{"formula": "δ-GaSe", "sg": "P63mc, hexagonal", "case": "under +1.5% shear between [1-100] and [11-20]", "xc": "GLLB-SC", "calculated band gap [eV]": 1.73, "observed": "GaSe (P63mc): band gap 3.0 eV (film, 2 layers, 77 K, scanning tunnelling spectroscopy)"}
{"formula": "SrCoHgGa2", "sg": "P4/mmm", "xc": "revTPSS", "optical reflectivity at a wavelength of 589 nm [%]": 56.00, "imaginary refractive index (589 nm)": 3.365, "real refractive index (193 nm)": 0.942, "imaginary refractive index (193 nm)": 1.886}
{"formula": "tetragonal CdAgSbS4", "sg": "I-4, tetragonal", "case": "fixed AgCdPS4 cell", "xc": "LDA", "hole eff. mass (directional harmonic avg.) [mₑ]": 0.299}
{"formula": "CdZn4Se3Te2", "sg": "Cm", "xc": "MACE-MPA-0 (machine-learned potential)", "average volume per atom [Å³ per atom]": 27.2}
{"formula": "hexagonal NiMnGe", "sg": "P63/mmc, hexagonal", "xc": "HSE06", "density of states within about 0.2 eV of the Fermi energy [states/eV per atom]": 0.262, "spin polarization near EF [%]": -11.54, "highest spin moment of any atom [μB]": 3.985}
{"formula": "tetragonal VPt", "sg": "P4/mmm, tetragonal", "xc": "AM05", "average volume per atom [Å³ per atom]": 13.7, "observed": "volume 14.08 Å³/atom (diffraction)"}
{"formula": "rhombohedral CdLaPS", "sg": "R-3m, rhombohedral", "xc": "PBEsol", "ρ [g/cm^3]": 5.447, "average distance from each atom to its closest neighbor [Å]": 2.714, "length of lattice vector a [Å]": 4.464, "mean distance between the cadmium site and the 4 closest atoms [Å]": 2.697}
{"formula": "monoclinic Cu3Ni6Ru4Co2", "sg": "C2/m, monoclinic", "case": "uniaxially strained by -2.25% along [010]", "xc": "HSE06", "remark": "doubtful: the cells may be in different spin or electronic states, so their differences needn't come from the stated change", "total magnetic moment per atom [μB/atom]": 0.77}
{"formula": "tetragonal InCd2LiSe4", "sg": "I-42m, tetragonal", "case": "(001) plane strained biaxially by +3%, remaining dimensions unchanged", "xc": "PBE0", "calculated lowest direct bandgap [eV]": 2.517}
{"formula": "monoclinic ZnCd2PbSe4", "sg": "Cm, monoclinic", "case": "(010) plane strained biaxially by -0.8%", "xc": "HSE06", "average volume per atom [Å³ per atom]": 29.0}
{"formula": "tetragonal AlIn2P3", "sg": "I4/mmm, tetragonal", "xc": "r2SCAN-L", "average volume per atom [Å³ per atom]": 19.3}
{"formula": "AuIn5S4Se4", "sg": "P-42m", "xc": "HSE06", "calculated band gap [eV]": 1.24}